DFT results

OFR2 run on TiMo3S4Te4 [P3m1], +0.5% uniaxial strain along [11-20] finished: DOS within ~0.4 eV of EF = 0.344 states/eV per atom
MACE-MPA-0 (machine-learned potential) run on Mg₄SO₃ [Amm2, No. 38] finished: bulk modulus = 72 GPa
HSE06 hybrid DFT run on MnP-type RuP finished: DOS within ~0.2 eV of EF = 0.369 states/eV per atom
r2SCAN meta-GGA run on Ba2Sr2P2O [I4/mmm] finished: reciprocal of the direction-averaged inverse hole effective mass = 0.358 m0
HSE06 hybrid DFT run on scandium gold oxide ScAuO₂ [P6₃/mmc, No. 194] finished: computed band gap Eg = 2.99 eV
DFT (PBEsol) run on scandium aluminum nitride Sc₃AlN [P6₃/mmc, No. 194] (remark: doubtful) finished: e-ph resistivity at 300 K (I ∥ ab) = 59.51 μΩ cm, ρc (phonon-limited, 300 K) = 41.87 μΩ cm, electron-phonon interaction constant lambda = 0.228, average distance an electron travels between collisions at 300 K = 4.537 nm; vs experiment: Sc3AlN (Pm-3m): resistivity = 41.2 μΩ cm (single crystal, film, 295 K)
DFT (PBEsol) run on orthorhombic Cu2GeSe3 [Imm2], +1% biaxial strain in the (001) plane finished: volume per atom = 21.3 Å3/atom; vs experiment: unstrained Cu2GeSe3 (Cc): volume = 21.48 Å³/atom (293 K, diffraction)
DFT-LDA run on niobium nickel silicide NbNi₂Si₂ [I4/mmm, No. 139] finished: E_form = -0.67 eV/atom
CAM-B3LYP run on magnesium bismuth oxide MgBi₂O₆ [P4₂/mnm, No. 136], +1% biaxial strain parallel to (001) finished: computed band gap Eg = 3.98 eV; vs experiment: MgBi2O6 (P42/mnm): optical gap = 1.8 eV (at an unstated temperature, on a degenerate n-type polycrystal)
DFT (PBEsol) run on Al₃BP₃Sb [P3m1, No. 156], P = 6 GPa (remark: without LO-TO splitting) finished: ω_max(Γ) = 561 cm^-1
HSE06 hybrid DFT run on Ti₈CO [Fm3̄m, No. 225] finished: bulk modulus = 166 GPa
EAM (force field) run on CuAl2-type Ta2Ni [I4/mcm], -1% biaxial strain in the (100) plane finished: volume per atom = 15.3 Å3/atom; vs experiment: unstrained Ta2Ni (I4/mcm): volume = 15.69 Å³/atom (diffraction)
rev-vdW-DF2 run on Cu₂CdGeTeSSe₂ [Cm, No. 8] finished: E_form = -0.29 eV/atom
r2SCAN+D3(BJ)-ATM run on Cd₄SSeTe₂ [Cm, No. 8] finished: electron band mass = 0.10 m0
r2SCAN meta-GGA run on WZr₃Si₃Ge [Pm, No. 6] finished: computed band gap Eg = 0.00 eV
LAK run on rubidium telluride RbTe [Pbam, No. 55] finished: computed band gap Eg = 1.34 eV
r2SCAN+D3(BJ)-ATM run on francium cesium titanium chloride FrCsTiCl₆ [F4̄3m, No. 216] finished: E_form = -2.20 eV/atom
PBE0+SOC run on Ba₄SbTe₂I [I4/mmm, No. 139] finished: computed band gap Eg = 1.68 eV
MACE-MPA-0 (machine-learned potential) run on MgGeSe₃ [R3̄, No. 148] finished: lowest ω_opt(Γ) (< 0 if imaginary) = 58.42 cm^-1
optPBE-vdW run on Rb₂Mg₂SbBi [P4mm, No. 99] finished: volume per atom = 35.5 Å3/atom
HSE06 hybrid DFT run on A15 V3Ir [Pm-3n], -1.5% uniaxial strain along [001] finished: DOS within ~0.2 eV of EF = 0.342 states/eV per atom, strain energy = 4.392 meV/atom, longitudinal stress in uniaxial tension (+) or compression (−) = -7.122 GPa
MACE-MPA-0 (machine-learned potential) run on strontium cadmium copper oxide SrCdCu₄O₆ [Pmm2, No. 25] finished: G_Hill = 26.65 GPa, isotropic Young's modulus in the Voigt–Reuss–Hill (VRH) scheme = 71.21 GPa, highest Gamma-point phonon wavenumber of the calculated cell = 549.3 cm^-1, Voigt-Reuss-Hill Poisson ratio ν_VRH = 0.336, polycrystalline longitudinal sound velocity = 4.312 km s⁻¹, aggregate shear-wave velocity VS = 2.143 km s⁻¹
PET-OMAD-S (machine-learned potential) run on ZnSiO3 [R32] finished: elastic tensor component C44 = 85.69 GPa, Voigt-Reuss-Hill Poisson ratio ν_VRH = 0.329, polycrystalline longitudinal sound velocity = 8.018 km s⁻¹, aggregate shear-wave velocity VS = 4.045 km s⁻¹, ΘD (elastic) = 651.5 K
r2SCAN meta-GGA run on titanium niobium fluoride TiNbF₆ [Fm3̄m, No. 225] finished: computed band gap Eg = 0.00 eV